{"compound": "tetragonal Fe4HfSi3", "space_group": "P4/mmm", "method": "HISS", "remark": "doubtful", "computed bandgap [eV]": 1.04}
{"compound": "orthorhombic Ba6ZrTe3Se5", "space_group": "Fmm2", "method": "r2SCAN", "computed bandgap [eV]": 1.87}
{"compound": "chalcopyrite zinc tin arsenide", "system": "-1% biaxial strain in the (001) plane", "expt.": "unstrained ZnSnAs2 (I-42d): band gap = 0.73 eV", "method": "HSE12s", "computed bandgap [eV]": 0.86}
{"compound": "rhombohedral Cs3Ga3Sb2AsH3", "space_group": "R3", "method": "PBE0-1/3", "computed bandgap [eV]": 2.61}
{"compound": "wurtzite Si0.5Ge0.5", "system": "-1.2% biaxial strain in the (0001) plane", "expt.": "Si0.5Ge0.5 (alloy, amorphous): optical gap = 1.45 eV (film, hydrogenated a-Si,Ge:H, about 50 at.% Ge, glow discharge, Tauc plot)", "method": "M08-HX", "computed bandgap [eV]": 2.84}
{"compound": "tetragonal ScPt2Cd", "space_group": "I-4m2", "method": "HSE06", "computed bandgap [eV]": 0.00}
{"compound": "trigonal HgGeSe", "space_group": "P3m1", "method": "HSE06", "computed bandgap [eV]": 0.00}
{"compound": "rhombohedral NiCN2 (nickel carbodiimide)", "space_group": "R-3m", "method": "LDA", "remark": "doubtful: the gap is so narrow that the bands may be crossed or inverted", "computed bandgap [eV]": 0.09}
{"compound": "rhombohedral Pt3Cu5", "space_group": "R-3m", "method": "LDA", "computed bandgap [eV]": 0.00}
{"compound": "rhombohedral ordered In0.8Ga0.2As", "space_group": "R3m", "expt.": "In0.8Ga0.2As (alloy, F-43m): band gap = 0.51 eV (film, 300 K, direct, epitaxial single crystal on (100) GaAs, n = 1e17 to 1e18 cm-3, electroreflectance)", "method": "HISS", "computed bandgap [eV]": 0.61}
{"compound": "tetragonal ordered Si0.1Ge0.9", "space_group": "I-4m2", "system": "-1.6% uniaxial strain along [110]", "method": "r2SCAN0", "computed bandgap [eV]": 1.54}
{"compound": "Rb4SeTe", "space_group": "R-3m", "system": "-3.6% biaxial strain in the (11-20) plane, other dimensions held", "method": "evGW0@r2SCAN", "computed bandgap [eV]": 3.72}
{"compound": "Sn4TiS4Se6", "space_group": "P3m1", "system": "+1.5% biaxial strain in the (0001) plane", "method": "r2SCAN+D3(BJ)", "computed bandgap [eV]": 0.50}
{"compound": "BaSr2Tl3S3Cl3", "space_group": "Cm", "system": "-2% biaxial strain in the (001) plane", "method": "M06-2X", "computed bandgap [eV]": 5.47}
{"compound": "rhombohedral P (phosphorus)", "space_group": "R-3m", "system": "at 6 GPa", "expt.": "P (black phosphorus, Cmce) at ambient pressure: band gap = 0.34 eV (single crystal, literature experiment)", "method": "HSE06+D3", "computed bandgap [eV]": 0.86}
{"compound": "BeZnSTe", "space_group": "R3m", "system": "+1.6% uniaxial strain along [0001], other dimensions held", "method": "mBEEF", "computed bandgap [eV]": 1.34}
{"compound": "monoclinic Te2AsPI2", "space_group": "Pm", "method": "DSH", "computed bandgap [eV]": 1.23}
{"compound": "monoclinic CsTlHgS2", "space_group": "P2/c", "method": "HSE06", "computed bandgap [eV]": 2.41}
{"compound": "K4Ta3NbO12", "space_group": "Im-3m", "method": "HISS", "computed bandgap [eV]": 4.06}
{"compound": "orthorhombic WMoRu4Rh2", "space_group": "Amm2", "system": "on the lattice of WMoRu4Ag2", "method": "HSE06", "computed bandgap [eV]": 0.00}
{"compound": "cubic Nb6BiSb", "space_group": "Pm-3", "method": "HSE06", "computed bandgap [eV]": 0.00}
{"compound": "Zr2PdSi2", "space_group": "Immm", "method": "r2SCAN+rVV10", "computed bandgap [eV]": 0.00}
{"compound": "rhombohedral Cd3S2Se", "space_group": "R3m", "method": "LDA", "computed bandgap [eV]": 0.57}
{"compound": "rhombohedral KBiSe2", "space_group": "R3m", "system": "at 6 GPa", "expt.": "KBiSe2 (R-3m) at ambient pressure: band gap = 1.09 eV (powder, diffuse reflectance)", "method": "TASK", "computed bandgap [eV]": 2.24}
{"compound": "GeSi3C4", "space_group": "P-4m2", "system": "-1.5% uniaxial strain along [001]", "method": "HSE06", "computed bandgap [eV]": 2.29}
{"compound": "hexagonal TaMoRu3Ag3", "space_group": "P-6m2", "method": "BLYP", "computed bandgap [eV]": 0.00}
{"compound": "Ga5As4Sb", "space_group": "I-4m2", "method": "HSE06", "computed bandgap [eV]": 0.92}
{"compound": "cadmoselite (cadmium selenide)", "system": "-1% biaxial strain in the (10-10) plane", "expt.": "unstrained CdSe (α, P63mc): band gap = 1.74 eV (298 K)", "method": "mBJ", "computed bandgap [eV]": 1.96}
{"compound": "InSb3P2As2", "space_group": "Cm", "system": "on the lattice of InGa3P2As2", "method": "HSE06", "computed bandgap [eV]": 0.00}
{"compound": "Ti3Ir2AgGaAl2", "space_group": "Amm2", "method": "GAM", "computed bandgap [eV]": 0.00}
{"compound": "rhombohedral Mn4HgSTe4", "space_group": "R3m", "system": "on the lattice of Mg4HgSTe4", "method": "r2SCAN", "computed bandgap [eV]": 0.37}
{"compound": "LaAl", "space_group": "P21/m", "expt.": "LaAl (Cmcm): band gap = 0 eV (a metal, no gap)", "method": "HSE06", "computed bandgap [eV]": 0.00}